PET-MAD-S 1.6 (machine-learned potential) predicts that HfSiO4 (hafnium(IV) silicate) (R-3m, rhombohedral) (+1.5% biaxial strain in the (0001) plane, other dimensions held) has an energy relative to the unstrained cell of 7.385 meV/atom and a mean in-plane stress, positive in tension of 3.367 GPa.

MS2 predicts that willemite-II Si3N4 (I-43d) has a formation energy of -1.1 eV per atom. In experiments on Si3N4 (β, P63), the formation enthalpy is -827.8 kJ/mol.

GGA-PBE gives h-ScN (P63/mmc) a density of 3.622 g/cm³, a mean distance to the nearest neighbour of 2.151 Å, a lattice constant a of 3.725 Å, a lattice constant c of 4.500 Å and a mean distance from the Sc site to its 4 nearest neighbours of 2.175 Å. Experiment gives ScN (cubic, Fm-3m) a density of 4.21 g/cm³ (theoretical density).

GGA-PBEsol gives K2BiNbO6 (Fm-3m, cubic) (remark: doubtful) a hole mass (harmonic mean over directions) of 1.410 m_e.

PET-OMat-S (machine-learned potential) gives PtAgCuAl (Pmmm, orthorhombic) (+1.2% uniaxial strain along [001]) a volume of 15 Å³ per atom.

GGA-PBEsol gives Fe2MnPt3Ni2 (Cmmm, orthorhombic) a lattice constant a of 7.285 Å, a lattice constant b of 7.487 Å, a lattice constant c of 3.764 Å, a density of 14.06 g/cm³ and a mean distance to the nearest neighbour of 2.588 Å.

vdW-DF-cx gives CrTaTe4 (P2/m, monoclinic) (spins alternating (010) planes) a calculated band gap of 0.0 eV.

r²SCAN predicts that BaMoS4 (I41/a, tetragonal) (-3% uniaxial strain along [001], other dimensions held) has a mean distance to the nearest neighbour of 2.358 Å, a shortest distance from Ba to its first shell of neighbours of 3.228 Å and a longest distance from Ba to its first shell of neighbours of 3.238 Å.

MACE-MPA-0 (machine-learned potential) predicts that TiSiC2 (P3m1, trigonal) has a shear modulus (Hill average) of 55.51 GPa, a Young's modulus (Hill average) of 148.9 GPa, an elastic constant C11 of 284.9 GPa, an elastic constant C12 of 125.5 GPa, an elastic constant C13 of 134.4 GPa and an elastic constant C33 of 147.0 GPa.

HSE06@PBE predicts that rutile tin(IV) oxide (at 8 GPa) has a calculated band gap of 3.0 eV. When SnO2 (rutile, P42/mnm) at ambient pressure is measured, the band gap is 3.8 eV (powder, UV-vis-NIR diffuse reflectance).

GGA-PBEsol gives AgInSTe (R3m, rhombohedral) a formation energy of -0.2 eV per atom.

DFT-LDA predicts that β-cobalt monoaluminide has an elastic constant C44 of 161.0 GPa, a Poisson's ratio (Hill average) of 0.251, a longitudinal speed of sound in a polycrystal of 7.597 km/s, a transverse speed of sound in a polycrystal of 4.381 km/s and an elastic Debye temperature of 653.5 K. In the lab, it shows a Debye temperature of 630 K (calorimetric, adiabatic low-temperature calorimetry).

GGA-PBE gives Hf6Co7Al16 (Fm-3m) a volume of 15 Å³ per atom.

rev-vdW-DF2 predicts that HfZrTiN3 (P3m1) has a density of states within about 0.2 eV of the Fermi level of 0.352 states/eV per atom.

PBE+D3(BJ) gives ordered InTe0.25Se0.25S0.5 (R3m, rhombohedral) (+2.25% shear strain between [1-100] and [0001]) (remark: doubtful: the gap is so narrow that the bands may be inverted) an electron effective mass of 0.09 electron masses.

rSCAN gives InAuSb2 (P-4m2, tetragonal) a density of states within about 0.2 eV of the Fermi level of 0.474 states/eV per atom and a mean Fermi velocity of 7.161 10⁵ m/s.

GGA-PBEsol predicts that Li2HCl (R-3m, rhombohedral) (+2% uniaxial strain along [1-100]) has a mean transverse strain of -0.523 %.

r²SCAN predicts that theta-dinickel silicide (at 5 GPa) has a density of states within about 0.2 eV of the Fermi level of 0.521 states/eV per atom.

GGA-PBEsol predicts that AuAgHg2 (Pmm2, orthorhombic) has a formation energy of 0.0 eV per atom.

PBE+D3(BJ) predicts that TaWSe4 (P-6m2) (+1.5% uniaxial strain along [11-20]) has a mean transverse strain of -0.385 %.

PET-MAD-S 1.6 (machine-learned potential) predicts that AuHgPbSb2 (Cm, monoclinic) (remark: without LO-TO splitting) has a highest zone-center phonon of 168 cm⁻¹.

revTPSS predicts that Ag2HgBi (F-43m, cubic) has a volume of 22 Å³ per atom.

r²SCAN predicts that ordered Ge0.75Si0.25O2 (P2, monoclinic) (+1% biaxial strain in the (001) plane, other dimensions held) has an electron effective mass of 0.28 electron masses.

r²SCAN+rVV10 gives Ti2CN (Cmmm, orthorhombic) a density of states within about 0.4 eV of the Fermi level of 0.306 states/eV per atom.

GGA-PBEsol predicts that B1 rubidium fluoride (-1% biaxial strain in the (110) plane) (remark: doubtful) has a hole mass (harmonic mean over directions) of 3.096 m_e.

rVV10 predicts that 2H-WS2 (P63/mmc) (-2.25% uniaxial strain along [11-20], other dimensions held) (remark: without LO-TO splitting) has a highest zone-center phonon of 424 cm⁻¹. Measurements on unstrained WS2 (P63/mmc) find a highest zone-centre phonon of 438.3 cm⁻¹ (powder, 300 K, infrared reflectance).

SevenNet-0 (machine-learned potential) gives V6SnGe (Pm-3) a lowest optical phonon at the zone centre (negative if imaginary) of 105.3 cm⁻¹.

r²SCAN+rVV10 predicts that B2 MgSc (Pm-3m, cubic) (+2% uniaxial strain along [110], other dimensions held) has a density of states within about 0.2 eV of the Fermi level of 1.076 states/eV per atom, a mean Fermi velocity of 3.584 10⁵ m/s, an energy relative to the unstrained cell of 3.271 meV/atom and a uniaxial stress, positive in tension of 2.252 GPa.

GGA-PBEsol predicts that AlH3 (aluminum trihydride) (Pnnm, orthorhombic) has a calculated band gap of 3.0 eV. As measured, AlH3 (R-3c) has an optical gap of 3.72 eV (powder, UV-vis diffuse reflectance absorption edge).

GGA-PBEsol predicts that GaAlNAs (P3m1) (+3% uniaxial strain along [1-100]) (remark: doubtful) has an energy relative to the unstrained cell of 3.995 meV/atom.

SevenNet-l3i5+D3(BJ) (machine-learned potential) predicts that alpha-NaVO2 (+1.5% biaxial strain in the (001) plane) (remark: not the ground state) has a volume of 11 Å³ per atom.

BLYP gives NiCr2O4 (Fd-3m) (-2.25% uniaxial strain along [001], other dimensions held) a density of states within about 0.4 eV of the Fermi level of 0.474 states/eV per atom, a spin polarisation near the Fermi level of 97.28 % and a largest spin moment on one atom of 2.609 μB. Measurements on unstrained NiCr2O4 (Fddd) find an ordered moment of 1.83 μB (for Ni, 2 K, neutron powder diffraction).